According to HSE06 hybrid DFT, SrInAlSe4 [P4/nbm] has a calculated band gap of 2.48 eV.
At the HSE06 hybrid DFT level, BaAgSeF [P4/nmm] shows a calculated band gap of 2.24 eV.
At the HSE06 hybrid DFT level, Ti6PdSn2 [No. 189] shows a calculated band gap of 0.00 eV.
At the DFT (PBEsol) level, AgGa2PTe2 [I-4m2] (remark: doubtful: the gap is so narrow that the bands may be crossed or inverted) shows a calculated band gap of 0.07 eV.
At the HSE06 hybrid DFT level, ordered KLiSe0.5Te0.5 [No. 99] (+2.4% [110] uniaxial strain, lateral dimensions fixed) shows a calculated band gap of 3.16 eV.
At the r2SCAN+D3(BJ)-ATM level, Ba3LaY3O9 [No. 146] shows a calculated band gap of 4.10 eV.
At the r2SCAN meta-GGA level, SrMgAg [P4/nmm] (on the lattice of SrMgZn) shows a calculated band gap of 0.00 eV.
At the HSE06 hybrid DFT level, BeHgMg2S4 [No. 160] shows a calculated band gap of 2.30 eV.
According to DD-RSH-CAM, Ba2LaNbO6 [C2/m] has a calculated band gap of 5.78 eV.
At the OFR2 level, PdNb2S4Se2 [No. 12] (-1% uniaxial strain parallel to [010]) shows a calculated band gap of 0.00 eV.
At the DD-PBE0 level, half-Heusler HfPtGe (+3.6% [001] uniaxial strain, lateral dimensions fixed) shows a calculated band gap of 1.15 eV.
At the optB88-vdW level, ZrRuGa [Imma] shows a calculated band gap of 0.00 eV.
At the revPBE0 level, cubic zinc selenide (-2% (110) biaxial strain) shows a calculated band gap of 3.18 eV. In the lab, unstrained ZnSe (zincblende, F-43m) shows a band gap of 2.7 eV (298 K).
At the AM05 level, sodium yttrium sulfide [No. 166] shows a calculated band gap of 2.22 eV. As measured, NaYS2 (R-3m) has a band gap of 4.01 eV (doped, band edge in photoluminescence excitation).
At the GW (G0W0@PBE) level, MgCN2 [R-3m] shows a calculated band gap of 6.04 eV.
At the HSE06 hybrid DFT level, Y2S2Se [No. 71] (under +6.75% shear between [010] and [100]) shows a calculated band gap of 2.65 eV.